crystal, symmetry, case, functional, remark, calculated Eg [eV], experiment
RuIrCo3(010) slab, Imm2, thickness t = 7.1 Å, HSE06 hybrid DFT, -, 0.00, -
Hf3Pd2NiGaAl2, -, "(010) film, about 12 Å thick ({10-10} on the underlying hexagonal axes), with Pt for the outermost Pd", DFT (PBEsol), -, 0.00, -
CsTiO6I, P312, -, HISS+SOC, -, 4.63, -
V4AgGaC2, P-6m2, -, HSE06 hybrid DFT, -, 0.00, -
ScZrP2(110) slab, P4/mmm, thickness t = 5.2 Å, DFT (PBEsol), -, 0.00, -
V4AgS8(001) slab, I-4m2, thickness t = 4.8 Å, HSE06 hybrid DFT, doubtful, 0.68, -
Pb3CdS4(100) slab, Imm2, thickness t = 8.1 Å, r2SCAN+rVV10, -, 1.77, -
KZnP(11-20) slab, P-6m2, thickness t = 8.1 Å, DFT-LDA, -, 1.26, -
barium metaniobate, Pbam, -, HSE06 hybrid DFT, -, 4.09, "BaNb2O6 (C2221): band gap 3.77 eV (powder, diffuse reflectance)"
ilmenite-type zinc metastannate(10-11) slab, R-3, thickness t = 13.1 Å, HSE06 hybrid DFT, -, 3.00, "bulk ZnSnO3 (R-3): band gap 3.7 eV (powder, optical absorption)"
V3Co7(100) slab, C2/m, thickness t = 18.6 Å, DFT (PBEsol), -, 0.00, -
Cu2MoCl6, R3, "two-dimensional (2D) nanosheet, 2-layer slab", MS0, -, 0.00, -